PET-OMat-S (machine-learned potential) predicts that cubic LiMgAuSn [F-43m, #216] has an E_f of -0.40 eV atom⁻¹. LDA predicts that orthorhombic Ti2NbN3 [Cmmm, #65] (remark: doubtful: it includes the strain energy of another functional's geometry) has an E_f of -1.91 eV atom⁻¹. MACE-MPA-0 (machine-learned potential) gives Ta2S5 [Cmmm] an E_f of -0.63 eV atom⁻¹. PBE+U gives EuW2Fe10 [Immm] an E_f of 0.12 eV atom⁻¹. optB86b-vdW gives hexagonal BaZrTe3 [P63/mmc, #194] (remark: doubtful: it includes the strain energy of another functional's geometry) an E_f of -1.20 eV atom⁻¹. revPBE gives tetragonal Sr2HfPbO6 [I4/m, #87] (remark: doubtful: it includes the strain energy of another functional's geometry) an E_f of -2.34 eV atom⁻¹. revPBE predicts that monoclinic Ta3VS10 [Pm, #6] has an E_f of -0.66 eV atom⁻¹. PET-MAD-S 1.6 (machine-learned potential) gives rhombohedral TlGa3AlP5 [R3m, #160] an E_f of -0.40 eV atom⁻¹. SevenNet-l3i5 (machine-learned potential) predicts that orthorhombic RuCuAl4 [Cmmm, #65] has an E_f of -0.40 eV atom⁻¹. r²SCAN gives rhombohedral In4NPAs2 [R3m, #160] an E_f of -0.14 eV atom⁻¹. PBE+D3 gives γ-Si3N4 [Fd-3m, #227] (remark: doubtful: it includes the strain energy of another functional's geometry) an E_f of -1.12 eV atom⁻¹. As measured, Si3N4 (Fd-3m) has a formation enthalpy of -776 kJ/mol, or -1.149 eV/atom (powder, oxide melt drop solution calorimetry). PBE gives monoclinic LiCuAg6O4 [C2, #5] an E_f of -0.36 eV atom⁻¹.